rhombohedral AlB₃Sb₄ in R3m by SCAN+rVV10 -> volume 20.6 Å³ per atom
tetragonal strontium titanate by vdW-DF3-opt2 -> volume 11.9 Å³ per atom; vs lab value: volume = 11.84 Å³/atom (diffraction)
trigonal BaBiSbO₆ in P312 by MS-PBEl -> volume 17.2 Å³ per atom
tetragonal Ti₄W in I4/m by r²SCAN+rVV10 -> volume 16.8 Å³ per atom
NaZnAsO4 in I-4 by DFT-LDA -> volume 14.3 Å³ per atom
tetragonal Ti₃NbPd₂ in P4/mmm by GAM -> volume 16.7 Å³ per atom
hexagonal LaIr₃B₂ in P6/mmm by hybrid DFT (HSE06) (remark: doubtful: it relaxed to a cell whose proportions differ from the given one's by over 8%) -> volume 13.6 Å³ per atom; vs lab value: volume = 13.82 Å³/atom (diffraction)
rhombohedral MgSrPdAg in R3m by SevenNet-0 (machine-learned potential) -> volume 25.1 Å³ per atom
orthorhombic aluminum arsenate (AlAsO₄) in Cmmm by DFT (PBEsol) -> volume 9.1 Å³ per atom; vs lab value: AlAsO4 (P3121): volume = 13.66 Å³/atom (diffraction)
hexagonal Ti₄PN₂S in P6̄m2 by MACE-MPA-0 (machine-learned potential) -> volume 12.1 Å³ per atom
Hf2Se3Te in Cm by rev-vdW-DF2 -> volume 26.6 Å³ per atom
BaSr2AlO in P4/mmm by DFT (r2SCAN) -> volume 29.3 Å³ per atom
rhombohedral CoPdGe₄ in R3̄m, under biaxial strain of -1% in the (0001) plane by hybrid DFT (HSE06) -> volume 16.0 Å³ per atom
monoclinic CsZnSbBr₄Cl₂ in C2 by PET-OMat-S (machine-learned potential) -> volume 38.3 Å³ per atom
IrCu2Al3 in P-3m1 by HSE03+SOC -> volume 13.3 Å³ per atom
orthorhombic TaWMo in Amm2 by DFT (PBEsol) -> volume 16.1 Å³ per atom
tetragonal cesium lead bromide (CsPbBr₃) in I4/mcm by SCAN+rVV10 -> volume 39.5 Å³ per atom; vs lab value: CsPbBr3 (Pnma): volume = 39.66 Å³/atom (293 K, diffraction)
ZnHg3S4 in P-43m by SCAN+rVV10 -> volume 23.8 Å³ per atom
tetragonal ScNbGe in P4/nmm by r²SCAN+D3(BJ) -> volume 18.7 Å³ per atom
SrLu2O4 in Fd-3m by PET-OMat-S+D3(BJ) (machine-learned potential) -> volume 15.6 Å³ per atom
tetragonal Al₂TeSe₄ in I4/m by DFT-LDA -> volume 24.1 Å³ per atom
monoclinic BaTiV₂O₈ in C2/m by DFT (r2SCAN) -> volume 15.3 Å³ per atom
trigonal MgCdZnS₃ in P3m1, under biaxial strain of -3.6% in the (0001) plane by DFT (PBEsol) -> volume 21.1 Å³ per atom
Cu2CdSnSe3Te in Cm by hybrid DFT (HSE06) -> volume 26.2 Å³ per atom